Computed values

1. LiAlSe2 in Pna21, (010) surface, 4.1 Å film: HSE theoretical smallest direct gap 4.209 eV [measured: bulk LiAlSe2 (Pna21): band gap = 3.6 eV (powder, optical band gap)]
2. rhombohedral cesium lanthanum telluride (CsLaTe2) in R3m, #160, (11-20) facet, 9.3 Å film: r²SCAN theoretical smallest direct gap 2.134 eV
3. Nb2W2O11 in R-3m: HSE06+D3 theoretical smallest direct gap 3.758 eV
4. barium zinc phosphide (BaZnP), (010) film, about 12 Å thick (on the ordered crystal's own axes), with Cu for the outermost Zn: HSE theoretical smallest direct gap 0.965 eV
5. tetragonal magnesium cadmium zinc oxide (MgCdZn2O4) in I-4m2, #119: HSEsol theoretical smallest direct gap 3.611 eV
6. cubic Cs2RbAsF6 in Fm-3m, #225, (110) facet, 13.3 Å film: optB88-vdW theoretical smallest direct gap 3.932 eV
7. monoclinic Ag2SiTe3 in Cc, #9, (010) facet, 19.9 Å film: HISS+SOC theoretical smallest direct gap 1.542 eV
8. hexagonal YTlSeTe in P-6m2, #187, (11-20) facet, 8.4 Å film: HSEsol theoretical smallest direct gap 2.172 eV
9. InP, (110) film, about 10 Å thick, with Sb for the outermost P: HSE theoretical smallest direct gap 1.132 eV
10. rhombohedral Sr2AsI in R-3m, #166, (11-20) facet, 13.7 Å film: HISS theoretical smallest direct gap 1.864 eV
11. monoclinic In3GaNAs3 in Cm, #8, (010) facet, 8.1 Å film: HSE12s theoretical smallest direct gap 1.369 eV
12. orthorhombic beryllium cadmium selenide (BeCdSe2) in Pna2_1, #33, (100) facet, 6.7 Å film: HSE theoretical smallest direct gap 3.008 eV
13. CdInPSe, (11-20) film, about 8 Å thick (on the ordered crystal's own axes), with Sb for the outermost P: HSE theoretical smallest direct gap 1.986 eV
14. cubic IrAsTe in P2_13, #198, (001) facet, 15.4 Å film: r2SCAN+rVV10 theoretical smallest direct gap 0.608 eV
15. rhombohedral lanthanum yttrium oxide (LaYO3) in R-3, #148: HSE theoretical smallest direct gap 5.979 eV
16. ScIn4N5, (100) film, about 7 Å thick ({310} on the underlying cubic axes), with Y for the outermost In: HSE theoretical smallest direct gap 1.528 eV